Calculations on Zn2Cd3Se2Te3 (space group R3m) ((0001) biaxial strain, ε = +0.75%) with Stillinger-Weber (force field) yield a volume per atom of 29.5 A^3/atom. With DFT-LDA, we obtain for RbAuSe2 (space group P4/mbm) a volume per atom of 27.4 A^3/atom. Calculations on Sc4AsSe3 (space group Cmmm) ((001) biaxial strain, ε = +3%) with DFT (PBEsol) yield a volume per atom of 20.5 A^3/atom. With r2SCAN meta-GGA, we obtain for AuBaSeF (space group P4/nmm) a volume per atom of 22.1 A^3/atom. Calculations on CaLaRuCu (space group Amm2) with AM05 yield a volume per atom of 22.5 A^3/atom. Calculations on lead germanide (Pb3Ge5) (space group Pmm2) with PET-MAD-S 1.6 (machine-learned potential) yield a volume per atom of 29.6 A^3/atom. With HSE06 hybrid DFT, we obtain for the Ca-Y-Cu-Ga compound CaYCuGa (space group F-43m) a volume per atom of 22.8 A^3/atom. With SCAN, we obtain for PtCuZn (space group I4mm) a volume per atom of 13.0 A^3/atom. Calculations on cesium potassium aluminum chloride (Cs2KAlCl6) (space group Fm-3m) with WC yield a volume per atom of 29.4 A^3/atom. With SevenNet-l3i5 (machine-learned potential), we obtain for 10H-SiC (space group P3m1) (uniaxial [0001] strain of -1%) a volume per atom of 10.4 A^3/atom. In experiments on unstrained SiC (P3m1), the volume is 10.34 Å³/atom (diffraction). With DFT (PBEsol), we obtain for magnesium selenide (MgSe) (space group R3m) (uniaxial [1-100] strain of -1.6%) a volume per atom of 26.0 A^3/atom. Calculations on Al2NP (space group P3m1) with GAM yield a volume per atom of 15.1 A^3/atom. Calculations on RbBrCl2 (space group R-3m) with DFT (PBEsol) yield a volume per atom of 29.5 A^3/atom. With rVV10, we obtain for H3F2 (space group P1) (at 4.5 GPa) a volume per atom of 7.9 A^3/atom. With r2SCAN+SOC, we obtain for AgYSSe (space group R-3m) a volume per atom of 23.3 A^3/atom. Calculations on Rb2SBr6 (space group Fm-3m) with DFT (PBEsol) yield a volume per atom of 30.6 A^3/atom.